First-principles data

[MACE-MPA-0 (machine-learned potential)] CsKNa2Au4 in Pmmm, 1 + 1 superlattice: volume = 29.1 Å³ per atom
[PBEsol] tetragonal KLaO6RuTi in P4/mmm, superlattice with a 2 + 2 repeat: density of states within about 0.4 eV of the Fermi level = 0.317 states/eV per atom, spin polarisation near the Fermi level = -22.69 %
[r²SCAN+D3(BJ)] indium monosulfide, free-standing 2D crystal, 2L, θ = 180°, S-over-hollow registry: ionization energy = 6.34 eV
[PET-OMat-S (machine-learned potential)] orthorhombic AuCoFe2 in Pmmm: shear modulus (Hill average) = 52.17 GPa, Young's modulus (Hill average) = 136.5 GPa, highest zone-centre vibration of the computed cell = 251.3 cm⁻¹
[vdW-DF-cx] cubic Mg3P4Sb2 in P-43m: density of states within about 0.4 eV of the Fermi level = 0.249 states/eV per atom
[PBEsol] monoclinic LaNbO8ScTa in Cm, superlattice with a 2 + 2 repeat: mean distance from Ta to its 6 nearest neighbours = 1.989 Å, mean distance from Nb to its 6 nearest neighbours = 1.990 Å
[MACE-MPA-0+D3(BJ) (machine-learned potential)] monoclinic ordered Mg0.25Zn0.25Cd0.5Se in Pm, superlattice with a 1 + 1 repeat: volume = 26.6 Å³ per atom
[WC] trigonal CoCuNi in P3m1: magnetic moment = 0.74 μB per atom
[PBE+D3(BJ)] ordered PtS0.5Te0.5, free-standing 2D crystal: lattice constant a = 3.742 Å, mean distance to the nearest neighbour = 2.464 Å, height between the outermost atoms = 3.960 Å
[rev-vdW-DF2] Mn2S2TeSe in P2/m, 2 + 2 superlattice: density of states within about 0.4 eV of the Fermi level = 0.528 states/eV per atom, spin polarisation near the Fermi level = -25.08 %, largest spin moment on one atom = 2.795 μB
[PET-OMAD-S (machine-learned potential)] trigonal ordered Hf0.5Zr0.5TiNbN3 in P3m1, superlattice with a 2 + 2 repeat: formation energy = -1.69 eV per atom
[PBEsol] hexagonal AlNTi2 in P63/mmc: formation energy = -1.30 eV per atom
[r2SCAN] monoclinic ordered RbLiSe0.5S0.5 in P21/m, superlattice with a 2 + 2 repeat: electron effective mass = 0.32 electron masses
[PBE+D3(BJ)] Cd2ClP, free-standing 2D crystal, parallel-stacked bilayer, Cd on top of Cd: lattice constant a = 4.302 Å, mean distance to the nearest neighbour = 2.547 Å, height between the outermost atoms = 10.55 Å, spacing of the two layers' centres = 6.753 Å
[PBE0@PBE] tetragonal ordered Sr0.5Ba0.5HfO3 in P4/mmm: computed band gap = 6.15 eV
[GLLB-SC] tungsten disulfide, free-standing 2D crystal, bilayer, 180° twist, S on top of W: computed band gap = 2.00 eV
[r2SCAN] tetragonal HfPdTiZn in P4mm, superlattice with a 1 + 1 repeat (remark: doubtful: it includes the strain energy of another functional's geometry): formation energy = -0.38 eV per atom
[PBEsol] tetragonal Al2MnNi3Zn2 in P4mm, superlattice with a 2 + 2 repeat: formation energy = -0.37 eV per atom
[PBE] HfZrTi2Ge4 in P2/m, 2 + 2 superlattice (remark: doubtful: it includes the strain energy of another functional's geometry): formation energy = -0.47 eV per atom
[PBE] orthorhombic Fe2PdPt in Pmmm: magnetic moment = 1.61 μB per atom
[LDA] Co2Ni2GeSi3 in Pm: formation energy = -0.57 eV per atom
[SevenNet-0 (machine-learned potential)] zinc-blende aluminum arsenide in F-43m: bulk modulus = 69 GPa; vs measured: bulk modulus = 74 GPa (X-ray diffraction in a diamond anvil cell)
[PBE] Fe2CuPtNi4 in P2/m, 2 + 2 superlattice: magnetic moment = 1.05 μB per atom
[PBE+D3(BJ)] niobium disulfide, free-standing 2D crystal, bilayer, 180° twist, S on top of Nb: lattice constant a = 3.306 Å, mean distance to the nearest neighbour = 2.468 Å, height between the outermost atoms = 9.127 Å, spacing of the two layers' centres = 5.990 Å
[PBEsol] orthorhombic rhodium silicide: volume = 13.5 Å³ per atom; vs measured: RhSi (P21/c): volume = 13.04 Å³/atom (diffraction)
[MACE-MPA-0+D3(BJ) (machine-learned potential)] trigonal ordered Mo0.5W0.5SeTe in P3m1, superlattice with a 2 + 2 repeat: volume = 22.3 Å³ per atom
[GW (G0W0@PBE)] trigonal ordered WS1.5Se0.5 in P3m1 (remark: doubtful): computed band gap = 1.28 eV
[GLLB-SC] CuAu-ordered GaP0.5As0.5 in P-4m2 (remark: doubtful): electron effective mass = 0.10 electron masses
[PET-MAD-S 1.6 (machine-learned potential)] monoclinic C2TaTiVW in Pm, superlattice with a 1 + 1 repeat: formation energy = -0.59 eV per atom
[r2SCAN] LiSbSe2 in Pmmn: volume = 23.4 Å³ per atom
[rVV10] chromium diselenide, free-standing 2D crystal, bilayer, parallel stacking, Se above subsurface Se: magnetic moment = 0.71 μB per atom
[MACE-MPA-0 (machine-learned potential)] triclinic H2LaO4Y in P-1, superlattice with a 2 + 2 repeat: bulk modulus = 97 GPa